kolbeckite (ScPO4·2H2O) by r2SCAN, of the electrons alone, at long wavelengths -> refractive index (RI) 1.621, n_max − n_min 0.038; vs experimental value: refractive index = 1.59 (kolbeckite, at 589 nm)
tetragonal KAg2SbS4 in I-42m by r2SCAN, of the electrons alone -> refractive index (RI) 2.431, n_max − n_min 0.212
tetragonal Rb2SrSb2O7 in I4/mmm by r2SCAN, of the electrons alone, at long wavelengths -> refractive index (RI) 1.920, n_max − n_min 0.093
rhombohedral Ba3W2O9 in R-3m by r2SCAN, of the electrons alone, at long wavelengths -> refractive index (RI) 2.119, n_max − n_min 0.132
monoclinic BiGaO3 in Cm by r2SCAN, of the electrons alone -> refractive index (RI) 2.254, n_max − n_min 0.214
orthorhombic InIrSe in Pmn21 by PBE, of the electrons alone -> refractive index (RI) 5.177, n_max − n_min 0.976
NaAcS2 in R-3m by r2SCAN, of the electrons alone, at long wavelengths -> refractive index (RI) 2.111, n_max − n_min 0.200
tetragonal NaLiSO4 (lithium sodium sulfate) in I-4 by r2SCAN, of the electrons alone, at long wavelengths -> refractive index (RI) 1.438, n_max − n_min 0.003; vs experimental value: NaLiSO4 (P31c): refractive index = 1.495 (powder, at 589 nm, along c, grain immersion in white light)